DFT results

According to r2SCAN, K2Fe2AlGaH12 [C2, #5] (+3% biaxial strain in the (001) plane, other dimensions held) has a conduction-band effective mass of 1.35 mₑ.
At the r2SCAN level, NiAg3 [P63/mmc] shows an average volume per atom of 15.6 Å^3/atom.
According to r2SCAN, MgSc2SiN4 [I-42m] has an average volume per atom of 12.6 Å^3/atom.
At the PBEsol+DMFT level, NiPt [P2/m, #10] shows a maximum long-time d-shell magnetic moment in the paramagnetic phase of 0.383 μ_B, a largest instantaneous d-shell magnetic moment of 1.063 μ_B and a ratio of the quasiparticle effective mass to the band mass of 1.721.
At the AM05 level, MoIr3Al2 [P4/mmm] (remark: doubtful: it includes the strain energy of another functional's geometry) shows a formation energy per atom of -0.69 eV/atom.
According to HSE06, Sn5Se2I6 [C2/m, #12] has a calculated lowest direct bandgap of 1.881 eV.
At the LAK level, SnBrI [Pnma, #62] shows a conduction-band effective mass of 0.47 mₑ.
At the SevenNet-0 (machine-learned potential) level, EuCo4P3 [P4/mmm, #123] (on the lattice of EuCu4P3) shows an elastic constant C44 of 25.54 GPa, a Poisson's ratio (Hill) of 0.231, a polycrystalline longitudinal sound velocity of 2.915 km/s, an aggregate shear-wave velocity VS of 1.723 km/s and a ΘD (elastic) of 229.8 K.
At the PBEsol+D3(BJ) level, carbon dioxide [Pbcn, #60] (remark: doubtful) shows a direction-averaged hole mass mh (harmonic mean) of 3.650 mₑ.
According to HSE06, a 2D sheet of vanadium(III) oxide chloride (+2.4% biaxial strain in its plane) has a calculated band gap of 2.54 eV.
According to HSE06, HgGeZn2Te4 [C2/m, #12] has a calculated band gap of 0.00 eV.
According to RPA@r2SCAN, TaCo3Al2 [P4/mmm, #123] has a formation energy per atom of -0.38 eV/atom.
According to r2SCAN+D3(BJ), C26H18Se2 [P-1, #2] (at 1 GPa) has a maximum first-shell Se–neighbour separation r_max of 1.932 Å and a volumetric change of -6.902 %.
At the PET-OMAD-S (machine-learned potential) level, Hf4SnC3 [P6_3/mmc, #194] shows an average volume per atom of 14.7 Å^3/atom.
At the PET-OMat-S (machine-learned potential) level, dimanganese phosphide [P6_3/mmc, #194] shows a lowest optical-branch frequency at the BZ center (negative for an imaginary mode) of 100.3 cm⁻¹.
At the PBEsol level, HfZnGa2 [P4/mmm, #123] shows an average volume per atom of 16.1 Å^3/atom.
According to r2SCAN+SOC, Pt4Cd3Al [I4/mmm] has an average volume per atom of 16.3 Å^3/atom.
According to CHGNet 0.3.0 (machine-learned potential), VRh3 [Pm-3m] has an average volume per atom of 13.9 Å^3/atom. Measurements on it find a volume of 13.55 Å³/atom (diffraction).
According to TASK, WTi2Al3 [Amm2, #38] (on the lattice of WTi2Si3) has a density of states within about 0.2 eV of the Fermi energy of 0.657 states/eV per atom.
At the BEEF-vdW level, neodymium tritelluride [Cmcm, #63] shows a formation energy per atom of -0.98 eV/atom.
According to mBEEF, Zr2CuAu3 [P4mm] (remark: doubtful: it includes the strain energy of another functional's geometry) has a formation energy per atom of -0.60 eV/atom.
According to r2SCAN+rVV10, HfSnPt2S8 [P2/m, #10] (-1% biaxial strain in the (001) plane) has a maximum first-shell Hf–neighbour separation r_max of 2.559 Å and an out-of-plane strain ε⊥ for the (001) orientation of 1.089 %.
At the r2SCAN level, WSnO4 [Pnna, #52] (+2.4% shear strain between [010] and [001]) shows a direction-averaged hole mass mh (harmonic mean) of 1.827 mₑ, a total energy per atom referenced to zero strain of 1.644 meV/atom and a shear component of the stress tensor of 1.585 GPa.
At the PBE0-1/3 level, CaSbSe3 [R-3, #148] (on the lattice of CaSbS3) shows a calculated band gap of 3.08 eV.